formula & symmetry & system & experimental value & functional & remark & result \\
\hline
rhombohedral barium lanthanum niobium oxide (Ba2LaNbO6) & R-3, no. 148 & +1.6% equibiaxial strain in (0001) & unstrained Ba2LaNbO6 (C2/m): static permittivity 45 (Hakki-Coleman resonator) & DFT (PBEsol) & - & low-frequency dielectric constant 59 \\
Ca2AuSb & Fm-3m & - & - & r2SCAN meta-GGA & - & volume per atom 26 Å^3/atom \\
monoclinic barium zinc oxide (Ba2ZnO3) & C2/c, no. 15 & - & - & r²SCAN+D3(BJ) & doubtful: it includes the strain energy of another functional's geometry & formation enthalpy -2.5 eV/atom \\
tetragonal Ag2TeI4 & I4/m, no. 87 & -1.6% equibiaxial strain in (100) & - & r2SCAN meta-GGA & - & lowest optical-branch frequency at the BZ center (negative for an imaginary mode) 33.95 cm⁻¹ \\